DFT results

compound & symmetry & case & method & remark & result & experiment \\
\hline
Ba3SSe2 & C2/c, monoclinic & - & PBEsol & - & formation energy per atom -2.10 eV per atom & - \\
TiNiP & P63/mmc & - & PET-OMat-S (machine-learned potential) & - & shear modulus (VRH average) 75.44 GPa; E_VRH 197.3 GPa; elastic stiffness constant C11 317.9 GPa; elastic stiffness constant C12 183.9 GPa; elastic stiffness constant C13 101.5 GPa; elastic stiffness constant C33 206.4 GPa & - \\
Ti2CoAl & F-43m & - & WC & - & electronic DOS in a window of about ±0.2 eV centered on the Fermi energy 1.039 states/eV per atom; mean Fermi speed 1.430 10⁵ m/s; spin polarization near the Fermi level 99.14 %; largest atomic spin magnetic moment 1.077 μB & - \\
FePtNi & I4mm, tetragonal & - & MACE-MPA-0 (machine-learned potential) & - & formation energy per atom -0.13 eV per atom & - \\
NaRhSe2 & R3m, rhombohedral & - & mBEEF & doubtful & directionally averaged hole effective mass (harmonic mean) 1.763 m0 & - \\
Na4ZnSb2 & R-3m, rhombohedral & - & DD-RSH-CAM & - & calculated E_gap 1.46 eV & - \\
zinc orthotitanate & Pbam, orthorhombic & - & MS1 & doubtful: it includes the strain energy of another functional's geometry & formation energy per atom -2.14 eV per atom & Zn2TiO4 (alloy, Fd-3m): formation enthalpy = -1652 kJ/mol (298.15 K, critical compilation of thermochemical measurements) \\
PtNiCuAl3 & P3m1, trigonal & +2.4% uniaxial deformation along [1-100] & r²SCAN & - & average transverse strain -0.820 % & - \\
CuZn2Ga & P4/mmm, tetragonal & - & HSE06 & - & calculated E_gap 0.00 eV & - \\
VGeAs & I4mm & - & PET-OMat-S (machine-learned potential) & - & elastic stiffness constant C44 101.2 GPa; Poisson's ratio from the Hill-averaged bulk and shear moduli 0.178; polycrystalline longitudinal sound velocity 5.882 km/s; polycrystalline transverse sound velocity 3.682 km/s; θD^el 489.1 K & - \\
NbP2 & C2/m & +1% biaxial strain in the (001) plane, other dimensions held & r²SCAN & - & strain-induced change in total energy 3.698 meV atom⁻¹; avg. in-plane stress (+ = tension) 3.621 GPa & - \\
Sr2Al3 & Fdd2, orthorhombic & - & r2SCAN+D3(BJ)+SOC & - & volume 27.4 Å3/atom & - \\
super-Cmcm indium antimonide & - & - & LDA & - & electronic DOS in a window of about ±0.4 eV centered on the Fermi energy 0.382 states/eV per atom & - \\
ZrTaNb & I4mm, tetragonal & - & AM05 & - & volume 19.1 Å3/atom & - \\
Sc2AgGa3 & P3m1, trigonal & - & r²SCAN & - & electronic DOS in a window of about ±0.2 eV centered on the Fermi energy 0.245 states/eV per atom & - \\
In2AlP2As & P3m1, trigonal & - & PBEsol & - & polycrystalline transverse sound velocity 2.776 km/s; θD^el 317.2 K & - \\
Mg4CuAg2 & R-3m, rhombohedral & - & r²SCAN & - & formation energy per atom -0.09 eV per atom & - \\
In5AlN3P3 & P3m1 & +5.4% shear strain between [0001] and [1-100] & r²SCAN & without LO-TO splitting & maximum zone-center phonon frequency (no LO-TO splitting) 698 1/cm & - \\
Sc3CuGa5 & P-62m & - & HISS+SOC & - & calculated E_gap 0.00 eV & - \\
Zr2VC2N & I4/mmm, tetragonal & in the unit cell of Zr2TaC2N & PBEsol & - & electronic DOS in a window of about ±0.2 eV centered on the Fermi energy 0.584 states/eV per atom; spin polarization near the Fermi level 17.76 %; largest atomic spin magnetic moment 0.202 μB; Drude ħω_p (rms average over x, y and z) 4.659 eV; ωp (basal plane) 4.293 eV; intraband plasma energy for polarisation parallel to the c axis 5.317 eV & - \\
Au2Al & P21/m, monoclinic & - & PET-OMAD-S (machine-learned potential) & - & lowest q = 0 optical phonon frequency ν_opt (minus sign if imaginary) 48.92 1/cm & - \\
K3RbBeP2 & R3m, rhombohedral & - & PBEsol & - & formation energy per atom -0.35 eV per atom & - \\
CoAgTe4 & P2/m, monoclinic & - & SevenNet-l3i5 (machine-learned potential) & - & volume 25.6 Å3/atom & - \\
Sr4ZnO5 & I4 & - & HSE06+BSE & - & refractive index at 589 nm including excitonic effects 2.027 & - \\